DFT results

## BaPtPb [P213], using the BaPtGe cell parameters
WC results
remark: doubtful: the average over energy may be far from the value at the Fermi level itself, and can even change the other way
near-Fermi-level density of states (DOS, window half-width ≈ 0.4 eV): 0.358 states/eV per atom

## Pb4Hf3RuO12 [P4/mmm]
r2SCAN results
atomic volume: 13.6 Å³ per atom

## YScAl6 [P4/mmm], using the YScGa6 cell parameters
r2SCAN results
calculated electronic band gap: 0.00 eV

## Mn3Sn [Pm-3n]
r2SCAN results
remark: not the ground state
density: 6.985 g/cc
average nearest-neighbor distance: 2.639 angstrom
a-axis length: 5.127 angstrom
minimum distance from Sn to any other atom: 2.866 angstrom

## Zr2TiGe2 [P4/mbm]
PBEsol results
formation energy per atom: -0.85 eV/atom

## In3Al3P4As2 [P3m1], +3% biaxial strain parallel to (0001)
HSE06 results
a-axis length: 4.184 angstrom
c-axis length: 19.68 angstrom
density: 3.891 g/cc
average nearest-neighbor distance: 2.481 angstrom
shortest As nearest-neighbour distance: 2.445 angstrom
d_max from As to its first coordination shell: 2.599 angstrom

## TiSOCl6 [P-1], P = 1 GPa
rev-vdW-DF2 results
conduction-band effective mass: 2.17 m_e

## Ca3PdGa3Ge2 [P-62m], +2% biaxial strain parallel to (0001)
r2SCAN results
atomic volume: 20.9 Å³ per atom

## Ta2Cr [I4/mmm]
LDA results
C13: 182.7 GPa
C33: 362.1 GPa
C44: 39.80 GPa
Hill-averaged Poisson ratio: 0.391
longitudinal wave velocity of the polycrystalline aggregate: 4.601 km s⁻¹
transverse wave speed cT in a polycrystalline solid: 1.950 km s⁻¹

## ordered Zr0.25Ti0.75Se3 [Cm], -1% [100] uniaxial strain
r2SCAN+D3(BJ) results
strain-induced change in total energy: 0.788 meV atom⁻¹
stress along the uniaxial loading direction (positive for tension): -1.024 GPa

## MgSc2SnN4 [Pmm2]
PBEsol results
formation energy per atom: -1.11 eV/atom

## Ca2HfGeO6 [I4/m]
MACE-MPA-0 (machine-learned potential) results
lowest zone-centre optic mode frequency (negative when imaginary): -135.9 cm-1

## AlB2-type HfB2 [P6/mmm], +3% uniaxial strain along [0001]
CHGNet 0.3.0 (machine-learned potential) results
atomic volume: 10.1 Å³ per atom
lab value: unstrained HfB2 (P6/mmm): volume = 9.90 Å³/atom (diffraction)

## La4PSe3 [I4/mmm], +1.5% biaxial strain parallel to (001)
r2SCAN results
a-axis length: 6.185 angstrom
c-axis length: 12.15 angstrom
density: 5.884 g/cc
average nearest-neighbor distance: 3.003 angstrom
shortest Se nearest-neighbour distance: 3.038 angstrom
d_max from Se to its first coordination shell: 3.150 angstrom

## Ta5Mn4Co [P4/mmm]
LDA results
near-Fermi-level density of states (DOS, window half-width ≈ 0.2 eV): 0.528 states/eV per atom
spin polarisation near the Fermi level: 10.27 %
maximum local spin moment: 0.959 Bohr magnetons

## BaCaNH [P63mc], uniaxially strained by +2.4% along [0001], zero transverse strain
vdW-DF-cx results
remark: doubtful
directionally averaged hole effective mass (harmonic mean): 1.767 m_e

## C32H34N2O2S2 [P-1]
rVV10 results
remark: doubtful: the cell isn't fully relaxed
lowest zone-centre optic mode frequency (negative when imaginary): 32.78 cm-1

## FeGa2 [Fddd], on the lattice of FeAl2
PBEsol results
average nearest-neighbor distance: 2.490 angstrom
mean Ga-site bond distance (CN = 10): 2.571 angstrom

## BaSn2O5 [C2/m]
rigid-ion Morse (force field) results
atomic volume: 14.7 Å³ per atom

## MoWO6 [P4mm]
PBEsol results
atomic volume: 13.9 Å³ per atom

## Na3FeO4 [I4/mmm]
LDA results
remark: not the ground state
calculated electronic band gap: 0.00 eV

## C4H10N2O2 [Pnma], (100) biaxial strain, ε∥ = +1.6%, ε⊥ = 0
rVV10 results
conduction-band effective mass: 2.36 m_e

## HfTe2 [P63mc], +0.8% biaxial strain parallel to (0001)
LDA results
near-Fermi-level density of states (DOS, window half-width ≈ 0.2 eV): 0.270 states/eV per atom

## Pt2NiCu3 [C2/m]
r2SCAN results
near-Fermi-level density of states (DOS, window half-width ≈ 0.2 eV): 0.556 states/eV per atom
shear modulus (VRH average): 76.00 GPa
polycrystalline Young's modulus (Hill): 203.4 GPa
Hill-averaged Poisson ratio: 0.338
longitudinal wave velocity of the polycrystalline aggregate: 4.728 km s⁻¹
transverse wave speed cT in a polycrystalline solid: 2.337 km s⁻¹

## C10H10I4N2Zn [P21/c]
r2SCAN+D3(BJ) results
mean distance between the I site and its first-shell neighbors: 2.770 angstrom

## chalcopyrite ZnSiP2 [I-42d], -0.8% biaxial strain parallel to (001)
PBEsol results
directionally averaged hole effective mass (harmonic mean): 0.288 m_e
strain-induced change in total energy: 1.148 meV atom⁻¹
mean in-plane stress (negative in compression): -1.174 GPa
lab value: unstrained ZnSiP2 (I-42d): hole mass = 0.4 m_e

## defect chalcopyrite CdAl2S4 [I-4]
PET-MAD-S 1.6 (machine-learned potential) results
atomic volume: 22.7 Å³ per atom
lab value: volume = 22.82 Å³/atom (diffraction)

## Au8In2SnPbSb4 [Cmmm], sheared by +3% between the [100] and [010] axes
HSEsol+SOC results
near-Fermi-level density of states (DOS, window half-width ≈ 0.4 eV): 0.374 states/eV per atom

## ScMnPt2 [P4/mmm], -3.6% biaxial strain in the (001) plane
PBEsol results
near-Fermi-level density of states (DOS, window half-width ≈ 0.2 eV): 0.514 states/eV per atom
average vF: 4.147 10⁵ m/s
spin polarisation near the Fermi level: -62.18 %
maximum local spin moment: 3.431 Bohr magnetons
uniaxial magnetocrystalline anisotropy constant Ku (positive for easy axis): 6.020 MJ/m³
atomic orbital magnetic moment (most magnetic element): 0.046 Bohr magnetons

## Zr3TiSe8 [Immm]
N12 results
remark: doubtful: it includes the strain energy of another functional's geometry
formation energy per atom: -1.02 eV/atom

## orthorhombic perovskite KNbO3, P = 2.5 GPa
RS-DDH results
calculated electronic band gap: 3.71 eV

## HfSn2PtSe8 [P2/m]
SCAN+rVV10 results
remark: doubtful: it includes the strain energy of another functional's geometry
formation energy per atom: -0.62 eV/atom